ZrNbCN (#51), +1% biaxial strain in the (001) plane, other dimensions held
functional: DFT (r2SCAN)
R at 589 nm: 40.01 %
refractive index at a wavelength of 589 nm: 2.351
extinction coefficient κ (λ = 589 nm): 2.108
refractive index at a wavelength of 193 nm: 2.247
extinction coefficient κ (λ = 193 nm): 2.317

Ge2SnS2Te (#164)
functional: PET-OMAD-S (machine-learned potential)
B_0: 60 GPa

Mo3Rh2Ni (#187)
functional: WC
electronic DOS in a window of about ±0.2 eV centered on the Fermi energy: 0.972 states/eV per atom

NiTi2S4 (C2/m), at 2 GPa
functional: DFT (r2SCAN)
electronic DOS in a window of about ±0.2 eV centered on the Fermi energy: 0.291 states/eV per atom

CoPd2Pt4 (#160)
functional: EAM (force field)
cell volume per atom: 14.4 Å3/atom

Au4Ni (I4/mmm)
functional: MACE-MPA-0 (machine-learned potential)
enthalpy of formation: 0.04 eV atom⁻¹

MnP-type iridium monosilicide, +1.5% uniaxial strain along [010]
functional: PET-MAD-S 1.6 (machine-learned potential)
cell volume per atom: 14.5 Å3/atom
measured: unstrained IrSi (Pnma): volume 13.99 Å³/atom (diffraction)

Na2SrSe2 (#164), +2% biaxial strain in the (11-20) plane, other dimensions held
functional: GLLB-SC
remark: doubtful
m_h* (harmonic average over directions): 0.933 m0

TaCoTe2 (#14), at 6 GPa
functional: r²SCAN+D3(BJ)
electronic DOS in a window of about ±0.4 eV centered on the Fermi energy: 0.669 states/eV per atom

In2Al2PSb3 (#115)
functional: hybrid DFT (HSE06)
remark: doubtful: it includes the strain energy of another functional's geometry
enthalpy of formation: -0.26 eV atom⁻¹

Mg6SSeTe4 (#156)
functional: DFT-PBEsol
theoretical direct gap E_g,dir: 1.729 eV

Ta2W3Sn (#65)
functional: DFT (LDA)
remark: doubtful: it includes the strain energy of another functional's geometry
enthalpy of formation: 0.14 eV atom⁻¹

Ti2SiGeO8 (#119)
functional: hybrid DFT (HSE06)
photon energy at which the absorption coefficient reaches 10 μm⁻¹: 4.798 eV
R at 589 nm: 13.37 %
refractive index at a wavelength of 589 nm: 2.153
extinction coefficient κ (λ = 589 nm): 0.000
refractive index at a wavelength of 193 nm: 2.561
extinction coefficient κ (λ = 193 nm): 1.306

TlInCl6 (C2)
functional: rev-vdW-DF2
average electron effective mass: 0.66 m0

RbIrSbO6 (#149), +3.6% shear strain between [11-20] and [0001]
functional: vdW-DF-C09
theoretical electronic band gap: 0.00 eV

Ti2NbAl5 (#139)
functional: r²SCAN+rVV10
electronic DOS in a window of about ±0.2 eV centered on the Fermi energy: 0.570 states/eV per atom